formula, symmetry, case, theory, remark, result, experimental value
CuZn4O5, "R3m, rhombohedral", -, MACE-MPA-0 (machine-learned potential), -, elastic stiffness c44 26.09 GPa; ν (Hill average) 0.379; aggregate compressional wave velocity VP 5.580 km/s; isotropic aggregate VS 2.461 km/s; elastic-constant Debye temperature TD 358.1 K, -
CdHgSe2, "P-4m2, tetragonal", at 1 GPa, LDA, -, a 4.255 angstrom; c-axis lattice parameter 5.995 angstrom; theoretical density 7.204 g/cc; ⟨dNN⟩ 2.597 angstrom; shortest Cd–neighbor distance in the first coordination shell 2.592 angstrom; d_max from Cd to its first coordination shell 2.592 angstrom, -
PbSiS4, "P-4m2, tetragonal", -, SevenNet-l3i5+D3(BJ) (machine-learned potential), -, heat of formation -0.2 eV per atom, -
NiAs-type NiBi, -, +0.8% biaxial strain in the (11-20) plane, LDA, -, density of states within about 0.2 eV of the Fermi energy 0.655 states/eV per atom, -
LN-type ZnSnO3, -, +2% uniaxial strain along [11-20], PBEsol, -, a 5.286 angstrom; c-axis lattice parameter 13.94 angstrom; theoretical density 6.766 g/cc; ⟨dNN⟩ 2.012 angstrom; shortest Sn–neighbor distance in the first coordination shell 2.050 angstrom; d_max from Sn to its first coordination shell 2.129 angstrom, "unstrained ZnSnO3 (R3c): a = 5.262, c = 14.003 Å (powder)"
WReS2Se2, -, sheet, WC, -, density of states within about 0.2 eV of the Fermi energy 0.451 states/eV per atom, -
Mg3Y2As4, "P-43m, cubic", -0.75% biaxial strain in the (001) plane, mBJ, -, electron effective mass m* 0.50 mₑ, -
Mo2S3Te, "P3m1, trigonal", -1.5% uniaxial strain along [0001], PBE+D3(BJ), without LO-TO splitting, highest optical phonon frequency at Γ 452 cm^-1, -
ZrTiN2, P-6m2, +0.75% biaxial strain in the (0001) plane, LDA, -, calculated band gap Eg 0.0 eV, -
TaVO5, "Pnma, orthorhombic", -3.6% biaxial strain in the (001) plane, r2SCAN, -, avg. in-plane stress (+ = tension) -6.304 GPa, -
MoCr2CoB3, "Cmcm, orthorhombic", -, PBE, -, a 3.056 angstrom; unit cell dimension b 8.149 angstrom; c-axis lattice parameter 10.40 angstrom, -
MoIrSiGe, "Pmm2, orthorhombic", at 9 GPa, PBE, -, density of states within about 0.4 eV of the Fermi energy 0.533 states/eV per atom, -